When Rh (Fm-3m) (at 5 GPa) is calculated with r²SCAN, the lattice constant a is 3.783 Å, the density is 12.63 g/cm³, the mean distance to the nearest neighbour is 2.675 Å, the shortest distance from Rh to its first shell of neighbours is 2.675 Å, the longest distance from Rh to its first shell of neighbours is 2.675 Å and the change in volume is -1.693 %. In experiments on Rh (Fm-3m) at ambient pressure, the density is 12.42 g/cm³ (initial density of shock-test samples). In experiments on Rh (cubic close packed, Fm-3m) at ambient pressure, a = 3.8 Å (electrolytically deposited).

We ran GGA-PBEsol on InAg7O4 (C2/m) and found that its lattice constant a is 7.271 Å, its lattice constant b is 6.254 Å, its lattice constant c is 9.604 Å, its density is 7.316 g/cm³, its mean distance to the nearest neighbour is 2.079 Å and its β of the conventional cell is 103.9 °.

We ran r²SCAN on Cd3ZnTe2Se2 (Amm2) (uniaxially strained by -1.2% along [001]) and found that its lattice constant a is 4.416 Å, its lattice constant b is 8.907 Å, its lattice constant c is 12.30 Å, its density is 5.600 g/cm³, its mean distance to the nearest neighbour is 2.628 Å and its shortest distance from Cd to its first shell of neighbours is 2.646 Å.

We ran r²SCAN on Heusler LiAg2In (Fm-3m) (+1% uniaxial strain along [111]) and found that its lattice constant a is 6.583 Å, its density is 7.859 g/cm³, its mean distance to the nearest neighbour is 2.841 Å, its shortest distance from Li to its first shell of neighbours is 2.839 Å, its longest distance from Li to its first shell of neighbours is 2.886 Å and its mean transverse strain is -0.223 %. Experiment gives unstrained LiAg2In (Fm-3m) a = 6.57 Å (diffraction).

We ran GGA-PBEsol on TiSi2C3 (P3m1) and found that its lattice constant a is 2.814 Å, its lattice constant c is 9.352 Å, its density is 3.627 g/cm³, its mean distance to the nearest neighbour is 1.844 Å, its shortest distance from C to its first shell of neighbours is 1.550 Å and its longest distance from C to its first shell of neighbours is 1.696 Å.

We ran r²SCAN on FeGa3 (P4_2/mnm) and found that its lattice constant a is 6.186 Å, its lattice constant c is 6.489 Å, its density is 7.090 g/cm³, its mean distance to the nearest neighbour is 2.352 Å, its shortest distance from Fe to its first shell of neighbours is 2.333 Å and its longest distance from Fe to its first shell of neighbours is 2.747 Å. In experiments on FeGa3 (P42/mnm), a = 6.26, c = 6.58 Å (diffraction).

We ran GGA-PBE on NbMnCo (Amm2) and found that its lattice constant a is 7.936 Å, its lattice constant b is 4.776 Å and its lattice constant c is 8.233 Å.

When HfTiZr2O8 (I-42m) (+1.5% uniaxial strain along [001]) is calculated with r²SCAN, the lattice constant a is 5.019 Å, the lattice constant c is 10.56 Å, the density is 6.701 g/cm³, the mean distance to the nearest neighbour is 1.980 Å, the shortest distance from Ti to its first shell of neighbours is 1.856 Å and the longest distance from Ti to its first shell of neighbours is 1.856 Å.

We ran GGA-PBE on ZrSn3S8 (R-3m) (+0.75% biaxial strain parallel to (0001)) and found that its lattice constant a is 7.526 Å, its lattice constant c is 18.18 Å, its density is 3.930 g/cm³, its mean distance to the nearest neighbour is 2.604 Å, its shortest distance from S to its first shell of neighbours is 2.601 Å and its longest distance from S to its first shell of neighbours is 2.611 Å.

We ran r²SCAN on TiGeO4 (P-42_1m) (-2.25% biaxial strain parallel to (001)) and found that its lattice constant a is 4.395 Å, its lattice constant c is 5.984 Å, its density is 5.302 g/cm³, its mean distance to the nearest neighbour is 1.886 Å, its shortest distance from Ti to its first shell of neighbours is 1.916 Å and its longest distance from Ti to its first shell of neighbours is 1.964 Å.

When Cs2Zn3ZrF12 (R-3m) is calculated with r²SCAN, the lattice constant a is 7.396 Å, the density is 4.247 g/cm³, the mean distance to the nearest neighbour is 2.112 Å and the shortest distance from Zn to its first shell of neighbours is 1.974 Å.

When HfVO4 (Pc) is calculated with GGA-PBEsol, the lattice constant a is 4.889 Å, the lattice constant b is 4.852 Å, the lattice constant c is 5.291 Å, the density is 7.814 g/cm³, the mean distance to the nearest neighbour is 1.896 Å and the β of the conventional cell is 96.53 °.